DFT results

We ran HSE06@PBE on a free-standing 2D crystal of 3R-molybdenum disulfide (R3m, no. 160) (layer count 4) (remark: doubtful: the step to a band edge, which was taken from another method's bands, may not hold here) and found that its calculated direct band gap is 2.200 eV.

When α-tellurium dioxide is calculated with GGA-PBEsol, the calculated direct band gap is 2.926 eV. Measurements on it find a smallest direct gap of 3.79 eV (alpha-TeO2 (paratellurite), powder, diffuse reflectance spectroscopy).

When a (0001)-oriented scandium oxide surface (R$\bar{3}$c, no. 167) (4.7-Å-thick slab) is calculated with revPBE, the calculated direct band gap is 3.184 eV. Measurements on bulk Sc2O3 (cubic, Ia-3) find a band gap of 6.0 eV.

When rh-indium oxide is calculated with HSEsol, the calculated direct band gap is 2.369 eV. In the lab, In2O3 (cubic, Ia-3) shows a band gap of 2.8 eV (direct).

When zirconium disulfide (P2$_1$/c, no. 14) is calculated with HSE06@PBE, the calculated direct band gap is 1.935 eV.

When a sheet of SnSb2Te4 (R-3m) (1 layer) is calculated with rev-vdW-DF2, the calculated direct band gap is 0.738 eV.

We ran HSE on ordered Ge$_{0.5}$Si$_{0.5}$O$_2$ (Cmmm, no. 65) and found that its calculated direct band gap is 4.952 eV.

When a (110)-oriented zincblende cadmium telluride surface (F$\bar{4}$3m, no. 216) (9.2-Å-thick slab) is calculated with revPBE, the calculated direct band gap is 1.734 eV. In experiments on bulk CdTe (cubic, F-43m), the band gap is 1.45 eV.